Calculated properties

With PET-OMat-S (machine-learned potential), we obtain for Hg4Zn4S7Se [P3m1] (-4.5% uniaxial strain along [0001]) (remark: without LO-TO splitting) a highest zone-center phonon of 326 cm-1.
Calculations on tetragonal Li-Au compound LiAu3 [I4/mmm, #139] with DFT-PBE yield a density of 14.53 g/cm³, a mean distance to the nearest neighbour of 2.847 Å, a lattice constant a of 4.027 Å, a lattice constant c of 8.430 Å and a mean distance from the Au site to its 12 nearest neighbours of 2.892 Å.
With PBEsol+D3(BJ), we obtain for RbCsAu6S4 [Cm] (remark: doubtful: it includes the strain energy of another functional's geometry) a formation energy of -0.19 eV/atom.
With DFT-PBEsol, we obtain for trigonal Co-Pd-Cu-Sn compound CoPd3Cu2Sn6 [P-3m1, #164] a volume of 18.7 Å³/atom.
Calculations on hexagonal Bi-Pd compound BiPd [P63/mmc, #194] with DFT-r2SCAN yield a volume of 22.7 Å³/atom. Experiment gives it a volume of 22.04 Å³/atom (diffraction).
With DFT-PBEsol, we obtain for HgZnS2 [P3m1] a hole mass (harmonic mean over directions) of 0.173 m_e.
Calculations on pyrochlore Cd2Sb2O7 with MACE-MPA-0 (machine-learned potential) yield a shear modulus (Hill average) of 80.14 GPa, a Young's modulus (Hill average) of 203.3 GPa, an elastic constant C11 of 248.5 GPa, an elastic constant C12 of 95.35 GPa, an elastic constant C44 of 82.61 GPa and a Poisson's ratio (Hill average) of 0.269.
Calculations on orthorhombic Mo-Fe compound Mo2Fe [Fmmm, #69] (uniaxial strain ∥ [001]: +3%) with DFT-r2SCAN yield a magnetic moment of 0.78 μB/atom.
Calculations on Ge4Si [R-3m] with PET-OMat-S (machine-learned potential) yield an elastic constant C44 of 41.53 GPa, a Poisson's ratio (Hill average) of 0.197, a Vickers hardness (empirical estimate) of 7.029 GPa, a longitudinal speed of sound in a polycrystal of 5.186 km/s, a transverse speed of sound in a polycrystal of 3.187 km/s and an elastic Debye temperature of 367.7 K.
Calculations on orthorhombic Ti2NbN3 (titanium niobium nitride) [Pmmm, #47] (applied [001]–[010] shear of +1.5%) with DFT-r2SCAN yield a density of states within about 0.4 eV of the Fermi level of 0.427 states/eV per atom, an energy relative to the unstrained cell of 1.019 meV/atom and a shear stress of 2.162 GPa.
With PBE+D3(BJ), we obtain for monoclinic HfNbSn2S8 (hafnium niobium tin sulfide) [Cm, #8] (under biaxial strain of +1% in the (100) plane) a density of states within about 0.4 eV of the Fermi level of 0.219 states/eV per atom, an energy relative to the unstrained cell of 1.679 meV/atom and a mean in-plane stress, positive in tension of 1.365 GPa.
With DFT-r2SCAN, we obtain for MnSiSb2 [P3m1] (-1.5% biaxial strain in the (0001) plane) a magnetic moment of 0.91 μB/atom.
With optB88-vdW, we obtain for trigonal ZrS2 (zirconium sulfide) [P-3m1, #164] (cell parameters taken from TiS2) (remark: without LO-TO splitting) a highest zone-center phonon of 369 cm-1. When unstrained ZrS2 (1T trigonal, P-3m1) is measured, the highest zone-centre phonon is 334 cm⁻¹ (300 K, micro-Raman spectroscopy).
Calculations on monoclinic ordered Ga0.5Al0.5As [Cm, #8] (P1 ordering) with DFT-PBE yield a calculated band gap of 0.86 eV.
With DFT-r2SCAN, we obtain for TiAs [Fm-3m] a bulk modulus of 124 GPa.
Calculations on orthorhombic SrHfMo2P6 (strontium hafnium molybdenum phosphide) [Pma2, #28] (under biaxial strain of +0.5% in the (001) plane) with DFT-PBE yield a density of states within about 0.4 eV of the Fermi level of 0.407 states/eV per atom.
Calculations on B2 AgSc with DFT-PBEsol (remark: without LO-TO splitting) yield a highest zone-center phonon of 168 cm-1.
With PBE0, we obtain for double perovskite InAgCs2Br6 [Fm-3m, #225] (under an applied pressure of 1.5 GPa) a calculated smallest direct gap of 1.841 eV. In the lab, InAgCs2Br6 (Fm-3m) at ambient pressure shows an optical gap of 2.36 eV (powder, diffuse reflectance).
Calculations on tetragonal ordered TlCl0.5Br0.5 [P4mm, #99] (cell parameters taken from Cs2ClBr) with DFT (LDA) yield a hole mass (harmonic mean over directions) of 0.524 m_e.
With DFT-PBEsol, we obtain for rhombohedral Au-Ag-In compound AuAg3In [R3m, #160] (under biaxial strain of +3% in the (0001) plane) a density of states within about 0.2 eV of the Fermi level of 0.317 states/eV per atom and a mean in-plane stress, positive in tension of 3.721 GPa.
With DFT-PBEsol, we obtain for CsRbAgInF6 [F-43m] an electron effective mass of 0.44 m_e.
With DFT-PBEsol, we obtain for rhombohedral Cr2AlVSe6 (chromium aluminum vanadium selenide) [R3, #146] a volume of 19.5 Å³/atom.
Calculations on monoclinic MoReTe4 (molybdenum rhenium telluride) [Cm, #8] with MACE-MPA-0 (machine-learned potential) (remark: doubtful: it includes the strain energy of another functional's geometry) yield a formation energy of -0.12 eV/atom.
With PET-MAD-S 1.6+D3(BJ) (machine-learned potential), we obtain for Y5AlP6 [P-6m2] a formation energy of -1.35 eV/atom.